| compound | symmetry | case | theory | remark | result | experiment |
|---|---|---|---|---|---|---|
| C49 titanium disilicide | Cmcm, No. 63 | - | r²SCAN+SOC | - | volume 14 Å³ per atom | TiSi2 (Fddd): volume 14.14 Å³/atom (diffraction) |
| Ta₂WMo | Fm3̄m, No. 225 | - | SCAN | - | density of states within about 0.2 eV of the Fermi level 0.642 states/eV per atom; mean Fermi velocity 7.394 10⁵ m/s | - |
| SrC2 | C2/m | - | DFT-HSE06 | - | theoretical smallest direct gap 3.941 eV | - |
| PrNiO3 | R-3c | - | DFT-r2SCAN | - | density of states within about 0.2 eV of the Fermi level 0.958 states/eV per atom; spin polarisation near the Fermi level 100 %; largest spin moment on one atom 1.661 μB | - |
| MnNi7 | Fm-3m | -0.75% biaxial strain in the (001) plane | MEAM (force field) | - | energy relative to the unstrained cell 0.894 meV/atom; mean in-plane stress, positive in tension -1.745 GPa | - |
| SrCa2MgO4 | Cmmm | - | rigid-ion Morse (force field) | - | elastic Debye temperature 537.3 K | - |
| Y₃ZnAl₂ | P4/mmm, No. 123 | using the Sc₃ZnAl₂ cell parameters | DFT-r2SCAN | - | mean distance to the nearest neighbour 2.901 Å; mean distance from the Y site to its 14 nearest neighbours 3.104 Å | - |
| CsKS | F4̄3m, No. 216 | - | PET-OMat-S+D3(BJ) (machine-learned potential) | - | bulk modulus 18 GPa | - |
| Ti2ZnAl3 | P63/mmc | - | DFT (LDA) | - | density of states within about 0.4 eV of the Fermi level 0.656 states/eV per atom | - |
| Pd₃Hg | I4/mmm, No. 139 | - | HSE12s | - | theoretical band gap 0.0 eV | - |
| MgRuPdIn | F4̄3m, No. 216 | - | r²SCAN-L | - | theoretical band gap 0.0 eV | - |
| TiNiIrSn | I4̄m2, No. 119 | - | LDA+SOC | doubtful: the average over energy may be far from the value at the Fermi level itself, and can even change the other way | density of states within about 0.2 eV of the Fermi level 0.902 states/eV per atom | - |